compound  space group  theory  remark  average volume per atom [Å³ per atom]  measured
SnAl2Sr2BaO9  P-3m1, no. 164  MACE-MPA-0 (machine-learned potential)  -  12.5  -
Sc2Te  C2/m, no. 12  PET-MAD-S 1.6 (machine-learned potential)  -  26.4  -
Sn2GeTe4  C2/m  HISS+SOC  -  30.9  -
Hg3AgAu3Mg2  Cm, no. 8  MACE-MPA-0 (machine-learned potential)  -  19.6  -
SnCd2Zn4O8  I4/mmm, no. 139  DFT-PBEsol  -  11.9  -
HfPo  P63/mmc, no. 194  DFT-PBEsol  -  24.6  volume 23.95 Å³/atom (diffraction)
Mg2Zr2PdPt3  Imm2  DFT-PBEsol  -  17.5  -
ordered Ga0.8Al0.2P  R3m, no. 160  PET-OMat-S (machine-learned potential)  -  20.9  -
Al5IrFe4  P4/mmm, no. 123  DFT-PBEsol  -  11.9  -
anti-CdCl2-type cesium oxide  -  DFT-r2SCAN  -  34.4  volume 33.10 Å³/atom (diffraction)
NiRhMo2  P4/mmm, no. 123  DFT-r2SCAN  -  13.7  -
LuScO2  R-3m  PET-OMat-S (machine-learned potential)  -  15.9  -
In4N2PAs  Cm, no. 8  DFT-PBEsol  -  20.6  -
Au3RhMg8  C2/m, no. 12  DFT-PBEsol  -  17.9  -
CoPtGe  P3m1, no. 156  DFT-r2SCAN  doubtful: it relaxed to a cell whose proportions differ from the given one's by over 8%  14.3  -
Sc3Y5P8  R-3m, no. 166  optPBE-vdW  -  21.5  -